Computed values

α-potassium hydrogen fluoride(100), 5.6 Å thin film
functional: PBEsol
surface formation energy: 0.22 J/m2

β-gallia(100), 6.1 Å thin film
functional: r2SCAN
electron affinity: 4.79 eV
observed: electron affinity 4 eV (single crystal, (100) face, photoemission spectroscopy)

HfZrSiN4 (I212121)
functional: MACE-MPA-0 (machine-learned potential)
enthalpy of formation: -1.35 eV/atom

monoclinic Ga₃PAsSb(010) (Cm), 6.2 Å thin film
functional: PBE
mean nearest-neighbour distance: 2.447 Å
separation of the film's two opposite outermost atomic planes: 4.852 Å
minimum distance between any two atoms: 2.350 Å

rhombohedral In₂Al₃P₂As₃(11-20) (R3m), 4.1 Å thin film
functional: PBEsol
mean nearest-neighbour distance: 2.389 Å
separation of the film's two opposite outermost atomic planes: 2.891 Å
minimum distance between any two atoms: 2.296 Å

trigonal MnSiSb₂(11-20) (P3m1), 6.0 Å thin film
functional: PBEsol
work function Φ: 4.79 eV

MgZnCl4, Cu substituting for Zn in a sheet, 25% Cu
functional: RPBE+U
total spin moment ms of the cell: 1 μB
largest single-site spin moment (m_max): 0.675 μB

Ag3In4Sb (Pm)
functional: r2SCAN+rVV10
density of states within about 0.4 eV of the Fermi energy: 0.332 states/eV per atom

monoclinic Mn₂NbVO₇ (Cm)
functional: PBE
magnetic moment: 0.91 μB per atom

tetragonal Ga₂AlAsSb₂(100) (I-4m2), 5.3 Å thin film
functional: PBE+D3(BJ)
remark: doubtful: it includes the strain energy of another functional's geometry
surface formation energy: 0.45 J/m2

orthorhombic Sc₂InN₃(010) (Immm), 4.5 Å thin film
functional: PBE
ionization energy: 3.89 eV

tetragonal NbW₂ (I4/mmm), neutral point defect W_{Nb}, 27-atom simulation cell
functional: PBE
average outward movement of the atoms coordinating the defect site: -0.017 Å
maximum displacement of a host atom from its unrelaxed position: 0.018 Å